Simulation summary

- La2ZnIrO6 (P21/c): optB88-vdW D(E) averaged from about 0.4 eV below to about 0.4 eV above EF 0.533 states/eV per atom, degree of spin polarisation around EF -27.74 %, largest atomic spin magnetic moment 0.503 Bohr magnetons [lab value: ordered moment = 0.87 μB (monoclinic double perovskite, for Ir, 1.8 K, neutron powder diffraction)]
- rhombohedral Se8 W1 Zr3 (#166): rVV10+SOC D(E) averaged from about 0.4 eV below to about 0.4 eV above EF 0.456 states/eV per atom
- orthorhombic Co1 Ni14 Pt1 (#38): optPBE-vdW D(E) averaged from about 0.4 eV below to about 0.4 eV above EF 1.539 states/eV per atom, degree of spin polarisation around EF -62.70 %, largest atomic spin magnetic moment 1.696 Bohr magnetons
- trigonal Nb1 Pt4 Se8 Te2 (#156), +2.4% equibiaxial strain in (0001), other strain components zero: rVV10 D(E) averaged from about 0.4 eV below to about 0.4 eV above EF 0.415 states/eV per atom, energy difference ΔE with respect to the unstrained lattice 14.23 meV atom⁻¹, average in-plane normal stress (+ tensile, − compressive) 3.851 GPa
- rhombohedral S8 Sb3 V1 (#166): PBEsol+SOC D(E) averaged from about 0.4 eV below to about 0.4 eV above EF 0.323 states/eV per atom, largest atomic spin magnetic moment 1.247 Bohr magnetons, magnitude of the largest atomic orbital magnetic moment 0.018 Bohr magnetons
- orthorhombic Fe2 Mg4 Ni1 Rh1 Sb4 (#23): DFT (PBEsol) D(E) averaged from about 0.4 eV below to about 0.4 eV above EF 0.610 states/eV per atom, degree of spin polarisation around EF -19.14 %, largest atomic spin magnetic moment 2.065 Bohr magnetons
- LiFeI4 (P2/m), no spin: vdW-DF-cx D(E) averaged from about 0.4 eV below to about 0.4 eV above EF 1.189 states/eV per atom
- rhombohedral Cd1 Hg1 Se2 (#166): r2SCAN+SOC D(E) averaged from about 0.4 eV below to about 0.4 eV above EF 0.378 states/eV per atom